Computed values

When hexagonal Fe6BSi2 in P-62m is calculated with r2SCAN, the density of states within about 0.2 eV of the Fermi energy is 0.378 states/eV per atom, the spin polarisation near the Fermi level is -50.90 % and the maximum local spin moment is 2.495 μB.
When rhombohedral SrB2PbO6 in R-3 ((0001) plane strained biaxially by +1.5%) is calculated with r2SCANh, the theoretical band gap is 3.42 eV.
When bromoform (CHBr3) in P63 (P = 1.5 GPa) is calculated with r2SCAN+D3(BJ), the softest optical mode frequency at q = 0 (negative if unstable) is 47.13 cm^-1.
We ran PBEsol on cubic GdAu2Pb in Fm-3m and found that its net magnetic moment μ is 1.74 μB per atom.
We ran r2SCAN+rVV10 on trigonal Pb2SeTe in P3m1 and found that its E_f is -0.39 eV/atom.
We ran r2SCAN on orthorhombic Mn2CoPt2Fe3 in Amm2 and found that its E_f is -0.30 eV/atom.
We ran MACE-MPA-0 (machine-learned potential) on CoCuBi3 in P63mc and found that its bulk elastic modulus is 62 GPa.
We ran PET-OMat-S (machine-learned potential) on AlB2-type titanium diboride in P6/mmm (+2.4% axial strain in the [11-20] direction) and found that its cell volume per atom is 8.7 Å³ per atom. Experimentally, unstrained TiB2 (P6/mmm) has a volume of 8.55 Å³/atom (diffraction).